Calculated properties

- AlC₄SiV₆ in No. 187: PET-MAD-S 1.6 (machine-learned potential) mean atomic volume 11 Å³/atom
- O₄SiTi in No. 65: WC mean atomic volume 9 Å³/atom
- Ba2ZnMoO6 in Fm-3m: GGA-PBEsol mean atomic volume 13 Å³/atom
- fcc Pd: GGA-PBE mean atomic volume 15 Å³/atom; vs experiment: volume 14.71 Å³/atom (diffraction)
- Mn₉NdSi₂ in No. 141: GGA-PBE mean atomic volume 13 Å³/atom
- Mo4S3Se3Te2 in Pm, -3% biaxial strain in the (001) plane: PBE+D3(BJ) mean atomic volume 19 Å³/atom
- N₂SnZr in No. 46: PET-OMAD-S (machine-learned potential) mean atomic volume 17 Å³/atom
- 6H-SiC in P63mc, +1% uniaxial strain along [11-20]: GFN1-xTB (tight binding) mean atomic volume 11 Å³/atom; vs experiment: unstrained SiC (6-layer polytype, P63mc): volume 10.36 Å³/atom (diffraction)
- Ge₂InSbTe₅ in No. 8: GGA-PBEsol mean atomic volume 29 Å³/atom
- SrZrO3 in R3m: PET-OMAD-S (machine-learned potential) mean atomic volume 14 Å³/atom; vs experiment: SrZrO3 (Pnma): volume 13.79 Å³/atom (diffraction)
- AlCdClS₂ in No. 10, external pressure of 3 GPa: r2SCAN meta-GGA mean atomic volume 22 Å³/atom
- Ge₂Si₂TiZr in No. 5, under biaxial strain of +2% in the (001) plane: PET-OMat-S (machine-learned potential) mean atomic volume 17 Å³/atom